{"compound": "Cs2Au2Br3Cl3", "space_group": "Fmm2", "method": "PET-OMAD-S (machine-learned potential)", "Voigt–Reuss–Hill shear modulus [GPa]": 7.12, "Hill Young's modulus EH [GPa]": 18.18, "VRH Poisson's ratio": 0.277, "aggregate compressional wave velocity VP [km/s]": 2.064, "isotropic aggregate VS [km/s]": 1.146, "ΘD (elastic) [K]": 121.2}
{"compound": "SbSI", "space_group": "Pnma", "method": "PBE+D3(BJ)", "ρ [g/cm3]": 5.390, "average nearest-neighbor distance ⟨dNN⟩ [angstrom]": 2.711, "length of lattice vector a [angstrom]": 8.428, "unit-cell parameter b [angstrom]": 4.056, "unit-cell parameter c [angstrom]": 10.12, "average bond length from S to its 3 closest atoms [angstrom]": 2.626, "experiment": "density = 5.33 g/cm³ (308 K, X-ray), a = 8.533, b = 4.104, c = 10.142 Å (powder, 300 K, synchrotron XRD, on the paper's own axes)"}